formula  symmetry  system  functional  remark  result  experiment
PrMn2Ge2  I4/mmm, #139  -  BLYP+U  -  electronic DOS in a window of about ±0.2 eV centered on the Fermi energy 1.796 states/eV per atom; DOS spin polarization near E_F 49.61 %; largest atomic spin magnetic moment 2.206 μ_B  ordered moment = 3.23 μB (for Mn, 10 K, neutron diffraction)
TiWB2  Pmc21, #26  -  r2SCAN  -  electronic DOS in a window of about ±0.2 eV centered on the Fermi energy 0.176 states/eV per atom  -
TaNiGe (001)  Pnma, #62  film 10.7 angstroms in thickness  r2SCAN  -  electronic DOS in a window of about ±0.2 eV centered on the Fermi energy 0.677 states/eV per atom  -
hafnium disilicide (0001)  P6222, #180  film 11.3 angstroms in thickness  LDA  doubtful  electronic DOS in a window of about ±0.2 eV centered on the Fermi energy 0.404 states/eV per atom  -
Ti4MoIr3  I4/mmm, #139  -  r2SCAN+SOC  -  electronic DOS in a window of about ±0.2 eV centered on the Fermi energy 0.506 states/eV per atom  -
Mn3Fe2Co2  R-3m, #166  -  PBEsol  -  electronic DOS in a window of about ±0.2 eV centered on the Fermi energy 1.564 states/eV per atom  -
PtAuAgZn (110)  P4mm, #99  film 6.1 angstroms in thickness  HSE06  -  electronic DOS in a window of about ±0.2 eV centered on the Fermi energy 0.307 states/eV per atom  -
Pt3Ni4  Immm, #71  -  WC  -  electronic DOS in a window of about ±0.2 eV centered on the Fermi energy 1.494 states/eV per atom; DOS spin polarization near E_F -61.10 %; largest atomic spin magnetic moment 0.711 μ_B  -
Sr6PtBi2 (10-10)  P-62m, #189  film 15.2 angstroms in thickness  PBEsol  -  electronic DOS in a window of about ±0.2 eV centered on the Fermi energy 0.685 states/eV per atom  -
ordered Hf0.5Ti0.5VO4 (100)  Cmmm, #65  film 9.7 angstroms in thickness  PBEsol  -  electronic DOS in a window of about ±0.2 eV centered on the Fermi energy 0.292 states/eV per atom; DOS spin polarization near E_F 96.08 %; largest atomic spin magnetic moment 0.908 μ_B  -
AgCuTeO  P4/nmm, #129  -  r2SCAN  doubtful  electronic DOS in a window of about ±0.2 eV centered on the Fermi energy 0.574 states/eV per atom  -
Ti5NbIr6 (001)  Immm, #71  film 12.2 angstroms in thickness  HSE06  -  electronic DOS in a window of about ±0.2 eV centered on the Fermi energy 0.546 states/eV per atom  -
Y3Ru2Zn  P4/mmm, #123  -  PBEsol  -  electronic DOS in a window of about ±0.2 eV centered on the Fermi energy 0.621 states/eV per atom  -
ZrTa3Ga2  Fmm2  (110) surface, 4.5 Å film  HSE06  -  electronic DOS in a window of about ±0.2 eV centered on the Fermi energy 0.565 states/eV per atom  -
tellurium (001)  Pm-3m, #221  film 9.5 angstroms in thickness  PBEsol  doubtful  electronic DOS in a window of about ±0.2 eV centered on the Fermi energy 0.719 states/eV per atom  -
Ti2PSe2  R-3m, #166  -  r2SCAN+rVV10  -  electronic DOS in a window of about ±0.2 eV centered on the Fermi energy 0.398 states/eV per atom  -
BaCo2N2  -  (101) film, about 8 Å thick (on the ordered crystal's own axes)  HSE06  -  electronic DOS in a window of about ±0.2 eV centered on the Fermi energy 0.276 states/eV per atom  -
Mg6IrPd2 (0001)  P-3m1, #164  film 8.5 angstroms in thickness  PBEsol  doubtful  electronic DOS in a window of about ±0.2 eV centered on the Fermi energy 0.416 states/eV per atom  -
Ta2NbW2Mo4  C2/m, #12  -  SCAN+rVV10  -  electronic DOS in a window of about ±0.2 eV centered on the Fermi energy 0.421 states/eV per atom  -
HfRhPtIn  I-4m2  -  PBEsol  -  electronic DOS in a window of about ±0.2 eV centered on the Fermi energy 0.324 states/eV per atom; avg. Fermi velocity v_F 2.929 10⁵ m/s; G_Hill 66.24 GPa; isotropic Young's modulus in the Voigt–Reuss–Hill (VRH) scheme 178.3 GPa; elastic modulus C11 232.6 GPa; elastic modulus C12 160.1 GPa  -
TaFeB4 (11-20)  P6/mmm, #191  film 6.2 angstroms in thickness  PBEsol+SOC  -  electronic DOS in a window of about ±0.2 eV centered on the Fermi energy 0.565 states/eV per atom; largest atomic spin magnetic moment 1.188 μ_B; maximum absolute m_orb over all atomic sites 0.042 μ_B  -
PdGeBi (100)  C2/m, #12  film 4.4 angstroms in thickness  PBEsol  -  electronic DOS in a window of about ±0.2 eV centered on the Fermi energy 0.465 states/eV per atom  -
Ni8Ga2Sb  -  (001) film, about 11 Å thick (on the ordered crystal's own axes), with Ru for the outermost Ni  PBEsol  -  electronic DOS in a window of about ±0.2 eV centered on the Fermi energy 0.904 states/eV per atom; DOS spin polarization near E_F -12.70 %; largest atomic spin magnetic moment 0.910 μ_B  -
Pt2Au  P-3m1, #164  -  rVV10+SOC  -  electronic DOS in a window of about ±0.2 eV centered on the Fermi energy 1.139 states/eV per atom; avg. Fermi velocity v_F 3.662 10⁵ m/s  -